Computed values

Crystal & Space group & Case & experiment & Functional & Remark & Result \\
\hline
K3 O9 Sb1 Ta2 & No. 164 & - & - & MACE-MPA-0 (machine-learned potential) & without LO-TO splitting & highest-frequency Γ mode without LO–TO splitting 850 1/cm \\
VWP2 & Imm2 & - & - & r²SCAN & - & density 8.913 g/cc; average nearest-neighbor distance 2.411 Å; lattice parameter a 3.185 Å; b lattice parameter 3.194 Å; length of lattice vector c 10.87 Å; ⟨d⟩ from the W site to its 6 NNs 2.453 Å \\
H1 Te1 Tl1 & No. 2 & - & - & HISS & - & calculated energy gap 1.1 eV \\
Sr2AgGa & P4/mmm & - & - & PBEsol & - & C44 24.02 GPa; Drude ħω_p (rms average over x, y and z) 4.357 eV; ω$_p$ (basal plane) 4.403 eV; intraband plasma frequency ω$_p$ (E ∥ c) 4.264 eV; bulk resistivity × MFP, directional mean 15.11 10⁻¹⁶ Ω m²; basal-plane ρλ 15.65 10⁻¹⁶ Ω m² \\
Al1 As3 Ga1 In2 P1 & No. 8 & +1% biaxial strain in the (001) plane & - & PBEsol & - & atomic volume 25 Å3/atom \\
ordered Ga$_{0.25}$Al$_{0.75}$N & No. 8 & -1% biaxial strain in the (001) plane & Ga0.25Al0.75N (alloy, wurtzite, P63mc): band gap = 5.25 eV (film, 300 K, deep-UV photoluminescence) & LMBJ & - & calculated E$_g$^dir 4.816 eV \\
Ge1 N4 Si1 Zn2 & No. 121 & -1% uniaxial strain along [001] & - & r²SCAN & - & lattice parameter a 4.326 Å; length of lattice vector c 9.148 Å; density 5.577 g/cc; average nearest-neighbor distance 1.838 Å; shortest center-to-vertex distance in the Si coordination polyhedron 1.761 Å; longest Si–neighbour distance in the first coordination sphere 1.761 Å \\
intermetallic ScMnPt$_2$ & No. 139 & - & - & PBEsol+DMFT & - & largest screened d-shell local moment in the paramagnetic phase 3.878 μB; maximum instantaneous local moment of a d shell 3.975 μB \\
bismuth tungsten oxide & No. 41 & - & Bi2WO6 (Pca21): volume = 13.55 Å³/atom (diffraction) & PET-MAD-S 1.6 (machine-learned potential) & - & atomic volume 14 Å3/atom \\
intermetallic VRuIrGa & No. 216 & at 4.5 GPa & - & HSE06 & - & N(E) within ~0.2 eV of E$_F$ 0.501 states/eV per atom; spin polarization near the Fermi level 96.25 %; max. atomic spin moment m$_s$ 1.184 μB \\
LiAuH$_2$ (lithium gold hydride) & No. 166 & - & - & SCAN & doubtful: it includes the strain energy of another functional's geometry & formation energy -0.3 eV atom⁻¹ \\
ferroelectric LiTaO3 & R3c & -0.8% biaxial strain in the (10-10) plane & unstrained LiTaO3 (rhombohedral perovskite, R3c): a = 5.153, c = 13.78 Å; unstrained LiTaO3 (trigonal, R3c): density = 7.45 g/cm³ (single crystal, 298 K) & r²SCAN & - & length of lattice vector c 13.69 Å; density 7.537 g/cc; average nearest-neighbor distance 1.929 Å; shortest center-to-vertex distance in the O coordination polyhedron 1.906 Å; longest O–neighbour distance in the first coordination sphere 2.280 Å; strain component in the direction normal to (10$\bar{1}$0) 0.476 % \\